Calculated properties

In experiments on NaF (Fm-3m), the volume is 12.44 Å³/atom (303 K, diffraction). r2SCAN+rVV10 predicts that NaF (Pm-3m) has a volume of 11 Å³ per atom.
r2SCAN+rVV10 gives LiAl2Te4 (P-3m1) a bulk modulus of 27 GPa.
r2SCAN+rVV10 gives the (001) surface of RbZnH2 (P4/mbm) a surface energy of 0.2 J/m².
r2SCAN+rVV10 predicts that the (001) surface of Ca2RuCl6 (C2/m) has a surface energy of 0.1 J/m².